MoS₂ (P6₃/mmc) by r2SCAN → volume 19.0 Å³ per atom; vs lab value: volume = 17.86 Å³/atom (diffraction)
ZrNb₆Zn (P4mm) by r2SCAN → volume 18.1 Å³ per atom
MgZnO₂ (P4/mmm) by HSE06 → volume 9.5 Å³ per atom
Cs₃Ge₃SbCl₁₂ (R3m) by r2SCAN+rVV10 → volume 33.1 Å³ per atom
Sc2GaF9 (P-3m1) by r2SCAN → volume 15.3 Å³ per atom
YAg₃(CN)₆ (R3̄m) by r2SCAN → volume 25.2 Å³ per atom
Nb2Se3S3 (Pm) by PBE → volume 21.9 Å³ per atom
Sc2PbC (P63/mmc) by r2SCAN → volume 18.8 Å³ per atom
CeZr₂O₆ (Pca2₁) by PBEsol → volume 12.0 Å³ per atom
Tl4SnS3 (I4cm) by r2SCAN+rVV10 → volume 27.0 Å³ per atom; vs lab value: Tl4SnS3 (P4/ncc): volume = 27.26 Å³/atom (diffraction)
tetragonal TlInTe₂ by r2SCAN+rVV10 → volume 32.8 Å³ per atom; vs lab value: volume = 32.38 Å³/atom (diffraction)
Ca₂SnPBr₅ (P3m1) by r2SCAN+rVV10 → volume 31.2 Å³ per atom